Calculated properties

YZn5 (P6/mmm) by MACE-MPA-0 (machine-learned potential) -> V/N 17.0 A^3/atom [measured: volume = 17.00 Å³/atom (diffraction)]
LaLuPt2 (Amm2) by PBEsol -> V/N 22.3 A^3/atom
HgGaI4 (P-1) by rVV10 -> V/N 38.6 A^3/atom
NbNi2 (I4/mmm) by PBEsol -> V/N 12.8 A^3/atom
In5GaSb5As (P3m1) by MACE-MPA-0 (machine-learned potential) -> V/N 34.0 A^3/atom
Cu2CdGeSe2Te2 (C2) by SevenNet-l3i5 (machine-learned potential) -> V/N 26.5 A^3/atom
Ti2PtAu (Cmmm) by OFR2 -> V/N 15.6 A^3/atom
FePtCu2 (P4mm) by EAM (force field) -> V/N 12.2 A^3/atom
La4N2Te3 (C2/c) by r2SCAN -> V/N 29.2 A^3/atom
Mg2ZrO4 (C2/m) by PET-OMAD-S (machine-learned potential) -> V/N 12.9 A^3/atom
Cr2NiAu3Pd2 (Fmmm) by PBEsol -> V/N 14.8 A^3/atom
LiIrS2 (R-3m) by r2SCAN -> V/N 16.1 A^3/atom